First-principles data

Within MACE-MPA-0 (machine-learned potential), Cr2MnB2 [P4/mbm] (remark: not the ground state) is found to have a volume of 8.8 Å³ per atom. Within revPBE+D4, the magnesium sulfide MgS₂ [R3̄m, #166] (started as R-3m) (remark: doubtful) is found to have a static dielectric constant of 8.7. LiInTe2 [P3m1] was studied in DFT-PBE (remark: without LO-TO splitting), where its highest zone-center phonon frequency equals 352 cm⁻¹. Experiment gives Li2CuW2O8 (P-1) a = 4.962, b = 5.492, c = 5.884 Å (powder XRD, on the paper's own axes). the lithium copper tungsten oxide Li₂CuW₂O₈ [P1̄, #2] was studied in DFT-PBE, where its lattice constant a equals 5.092 Å, its lattice constant b equals 5.475 Å, its lattice constant c equals 5.972 Å, its density equals 6.503 g/cm³, its mean distance to the nearest neighbour equals 1.888 Å and its shortest distance from Li to its first shell of neighbours equals 2.019 Å.